crystal  symmetry  case  theory  remark  result  expt.
Mg2O4Si  No. 148  -  HSE06  -  energy of formation -2.91 eV/atom  Mg2O4Si (Pnma): formation enthalpy -2174 kJ/mol (298 K)
Mn7Mo8O48SnSr16  No. 2  -  r²SCAN+U  -  volume 12.9 Å³/atom  -
(311) L21 Fe2GaTi surface  -  -  r2SCAN  -  surface energy 1.84 J/m2  -
Al2As4Sr3  No. 15  -  r2SCAN  -  density 4.22 g/cm³; energy above competing phases -39 meV/atom; cohesive energy 3.84 eV/atom  density 4.259 g/cm³ (monoclinic, 200 K, from X-ray cell)
(10-10) AlInO3 surface  No. 194  -  r2SCAN  -  adsorption energy of NH3 on a metal or metalloid ion -1.21 eV  -
CaO6SnTi2  No. 38  -  r2SCAN  -  net moment 0.00 μB/atom  -
(118) ordered Mg0.4Zn0.6Se0.2S0.8 surface  No. 119  -  r²SCAN+rVV10  -  surface energy 0.74 J/m2  -
(010) CdLiO4V surface  No. 63  -  r²SCAN+U  -  surface energy 0.59 J/m2  -
(001) pyroxene-type BiGaO3 surface  -  against: water  r²SCAN+rVV10  -  semilocal ionisation energy 6.60 eV; semilocal electron affinity 4.26 eV  -
FeTiO3  Cc  neutral O vacancy, O-rich  r²SCAN+U  -  defect formation energy 5.73 eV  -
CaHg8Mg7O16  No. 12  -  r²SCANh  -  density 7.85 g/cm³; energy above competing phases 17 meV/atom  -
CoFe6Ge  No. 166  -  r2SCAN  -  volume 11.8 Å³/atom  -
ordered Mg0.25Cd0.25Zn0.5O  No. 121  neutral oxygen vacancy (VO), in the oxygen-rich limit  r2SCAN  -  defect formation energy 3.95 eV  -
LiNaS  No. 129  elements: metals  r²SCAN+rVV10  -  energy of the cheapest swap of two unlike atoms 1.01 eV  -
Al3La5Ni2  No. 63  -  r2SCAN  -  density 5.78 g/cm³; energy above competing phases 3 meV/atom; cohesive energy 4.39 eV/atom; states at Fermi level 0.84 per eV per atom  -
SeTe2Zn3  No. 9  -  a learned potential, quasi-harmonic to first order, on a structure that the potential relaxed and DFT didn't  -  mean linear thermal expansion at 300 K by a learned potential 7.3 10⁻⁶/K; mean linear thermal expansion from 300 to 1000 K by a learned potential 7.7 10⁻⁶/K; mean Grüneisen parameter at 300 K by a learned potential 0.83; thermal pressure coefficient at 300 K by a learned potential 1.25 MPa/K  -
CaCu2S2  No. 164  -  HSE06  -  calculated least direct gap 2.38 eV; density 4.40 g/cm³; energy above competing phases -7 meV/atom  -
Au2Ge2Sr  No. 139  -  LDA  -  bulk modulus 88 GPa  -
BiInTe2  No. 166  -  r²SCAN+rVV10  -  density 7.33 g/cm³; energy above competing phases 44 meV/atom; cohesive energy 2.84 eV/atom; states at Fermi level 0.03 per eV per atom  -
NaNd5Se8  No. 82  -  G₀W₀@r²SCAN  4f levels left out  least direct gap by G0W0 from r2SCAN 2.81 eV; excess of the least direct gap over the band gap by G0W0 from r2SCAN 0.00 eV  -
KLuMgSe3  Cmcm  -  an estimate of Ce³⁺'s light (r²SCAN+U ΔSCF and a learned potential's force constants, scaled to measurement)  -  estimated energy of Ce³⁺'s 5d-4f emission 2.48 eV  -
CCaF6  No. 225  without spin polarization  r²SCAN0  -  calculated least direct gap 9.93 eV; density 2.59 g/cm³  -
(011) BLaNi2Pt surface  No. 74  without spin polarization  r2SCAN  -  work function 3.29 eV  -
ordered BeGeAs0.5P1.5  No. 5  -  DD-r²SCANH with spin-orbit coupling  -  calculated band gap 1.46 eV  -